Calculations on the (101) surface of CaPd4In2 (I4/mcm) (11.6 Å film) with HSE06 yield an average DOS within approximately ±0.2 eV of the Fermi level of 0.354 states/eV per atom.
With HISS, we obtain for a (001) slab of La-Pd-Sn compound LaPd4Sn6 (#121) (t_film = 15.0 Å) an average DOS within approximately ±0.2 eV of the Fermi level of 0.338 states/eV per atom.
Calculations on a (0001) slab of Zr-Ti-Ni compound ZrTi2Ni9 (#166) (t_film = 18.7 Å) with PBEsol yield an E_vac − E_F of 5.02 eV.
Calculations on a two-dimensional (2D) nanosheet of ordered MoSe1.5Te0.5 (#10) (1-layer-thick film) with HSE12s (remark: doubtful) yield a valence band maximum below the vacuum level of 5.82 eV.
With r2SCAN+rVV10, we obtain for Se-site Br (Br_{Se}) in HfPtS2Se2 (#164) (1 in every 8 substituted) a substitutional energy of 0.62 eV.
With PBEsol, we obtain for a neutral vacant Ga site (Va_{Ga}) in Zr-Cu-Ga compound ZrCuGa (#44) (simulation box of 24 atoms) an average DOS within approximately ±0.4 eV of the Fermi level of 0.734 states/eV per atom.
With PBEsol, we obtain for RuCo2Ni2RhAl6 (Pmm2) an average DOS within approximately ±0.4 eV of the Fermi level of 0.416 states/eV per atom, a spin polarization near the Fermi level of 0.81 %, a polycrystalline shear modulus in the Voigt-Reuss-Hill approximation of 100.1 GPa, a Hill-averaged Young's modulus of 255.4 GPa, a highest Γ-point phonon frequency of the simulation cell of 421.1 cm-1 and a largest on-site spin moment of 0.445 μB.
With r2SCAN, we obtain for the (110) surface of ScTiNi2 (P4/mmm) (6.4 Å film) a mean distance to the closest neighbouring atom of 2.501 Å, a height difference between the highest and lowest nuclei in the film of 4.569 Å and a shortest nearest-neighbor distance of 2.356 Å.
Calculations on Sb2H8IBr (#99) with r2SCAN+D3(BJ) yield a hole conductivity effective mass (directional harmonic mean) of 0.611 m₀, a polycrystalline shear modulus in the Voigt-Reuss-Hill approximation of 8.94 GPa, a Hill-averaged Young's modulus of 22.94 GPa, an alloy formation enthalpy from the P4/nmm parent compounds SbH4Br and SbH4I of 5.408 meV per atom and a Poisson's ratio ν_H in the Hill approximation of 0.282.
With PET-OMat-S (machine-learned potential), we obtain for Cu2HPS4 (#1) a Debye temperature from elastic constants of 354.7 K.
Calculations on demicheleite-(Cl) (BiSCl) (Pnma) with r2SCAN+D3(BJ) yield a V/N of 25.7 Å³ per atom. Measurements on it find a volume of 25.79 Å³/atom (diffraction).
Calculations on O-site S (S_{O}) in alpha-lead dioxide (1 in every 16 substituted) with r2SCANh yield a calculated max. energy gap near E_F of 0.307 eV and a calculated energy separation between the highest filled and lowest empty states of 0.307 eV. When undoped PbO2 (β, P42/mnm) is measured, the optical gap is 1.7 eV.
With BLYP, we obtain for WTiO4 (tungsten titanium oxide) (#26) (remark: doubtful: it includes the strain energy of another functional's geometry) a formation energy from the elements of -2.49 eV per atom.
Calculations on a neutral vacant Zr site (Va_{Zr}) in Zr3SnTe8 (zirconium tin telluride) (#186) (24-atom host supercell, chemical potentials taken from the elemental phases) with PBEsol yield an E_form of 3.21 eV.
With HSE06, we obtain for a (010) slab of Zr2CoSi (zirconium cobalt silicide) (#26) (t_film = 5.3 Å) an E_vac − E_F of 4.26 eV.
Calculations on RbZnInAs2 (rubidium zinc indium arsenide) (#12) with HISS yield a calculated bandgap of 1.27 eV.